- TiSSe in P63mc, sheet, 4 layers: PBEsol (remark: doubtful: the gap is so narrow that the bands may be crossed or inverted) calculated band-gap energy 0.03 eV
- ZrPtS2Se2 in Pm: r²SCAN+D3(BJ) calculated band-gap energy 0.65 eV
- hafnium dioxide, (001) film, thickness of about 10 Å, with substitution of the outermost O by Se: PBEsol calculated band-gap energy 2.24 eV
- GeSb2Se2Te2 in #160, sheet, 1 layer thick: LAK calculated band-gap energy 0.96 eV
- Pb3SiC2 in #156, sheet, 1 layer thick: rev-vdW-DF2 calculated band-gap energy 0.00 eV
- silver tetrachloroaluminate in #12, sheet, 4 monolayers: HSE06@PBE calculated band-gap energy 4.51 eV
- niobium monophosphide in #109, (110) surface plane, film 7.0 angstroms in thickness: TPSS calculated band-gap energy 0.00 eV [experiment: bulk NbP (non-centrosymmetric tetragonal, I41md): band gap = 0 eV (metallic, no gap)]
- alpha-quartz silicon dioxide, (10-10) surface plane, film 5.7 angstroms in thickness: HSE06+D3(BJ) calculated band-gap energy 5.14 eV [experiment: bulk SiO2 (quartz, P3121): band gap = 9.0 eV (approximate)]
- SnSi5 in #156, (11-20) surface plane, H-terminated 6.0 Å slab: HSE06 calculated band-gap energy 2.14 eV
- antifluorite diberyllium boride in #225, (111) surface plane, film 10.6 angstroms in thickness: PBE calculated band-gap energy 0.00 eV
- ilmenite-type lithium metaarsenate, (11-20) surface plane, film 9.6 angstroms in thickness: revPBE+D3(BJ) calculated band-gap energy 2.87 eV
- ScTaO4 in Cmmm: B3LYP calculated band-gap energy 4.40 eV